First-principles data

Formula; Space group; System; Functional; Result; measured
ordered In₀.₅Al₀.₅BSb₂; Cm; biaxially strained by -2% in the (001) plane; DFT-PBE; near-Fermi-level density of states (DOS, window half-width ≈ 0.2 eV) 0.129 states/eV per atom; -
ordered Hf₀.₇₅Zr₀.₂₅O₂; P1; biaxially strained by +0.75% in the (001) plane; DFT-PBE; volume per atom 11.5 Å3/atom; -
pyrochlore lead pyrotantalate; -; pressure: 6 GPa; DFT-r2SCAN; harmonic average of the effective mass of holes over crystal directions 2.085 m_e; -
TiTaN; P31m; -; DFT-r2SCAN; E_form -1.28 eV per atom; -
titanium orthosilicate; Cmmm; pressure: 5 GPa; RPBE; calculated band-gap energy 1.20 eV; -
ordered CdSe₀.₂₅Te₀.₇₅; Cm; biaxially strained by +1.2% in the (100) plane; Stillinger-Weber (force field); "strain energy per atom 2.508 meV per atom; mean biaxial stress (tension positive) 1.033 GPa"; -
NiPtGe₂; Pmn2₁; uniaxially strained by +3% along [001], zero transverse strain; DFT-PBE; "average nearest-neighbor distance 2.471 Å; minimum first-shell distance around Ge 2.455 Å; longest Ge bond length in the first coordination shell 2.712 Å"; -
MgGePBi; R3m; -1.6% axial strain in the [11̄00] direction; PBE+SOC; average vF 6.955 10⁵ m/s; -
ordered Ge₀.₂₅Si₀.₇₅; R3m; -; HSE06@PBE; calculated band-gap energy 1.05 eV; -
sodium iron trifluoride; Cmcm; spins antiparallel between neighbouring (001) planes; DFT-r2SCAN; maximum local spin moment 3.461 μ_B; NaFeF3 (Pnma): ordered moment = 4.25 μB (for Fe, at 2 K, by neutron diffraction, on a powder)
cubic perovskite barium titanate; -; +5.4% [110]/[001] shear strain; rigid-ion Morse (force field); "strain energy per atom 15.25 meV per atom; shear component of the stress tensor 7.062 GPa"; -
MoH; P42/mmc; on the lattice of TiH; WC; "near-Fermi-level density of states (DOS, window half-width ≈ 0.2 eV) 0.674 states/eV per atom; average vF 4.337 10⁵ m/s"; -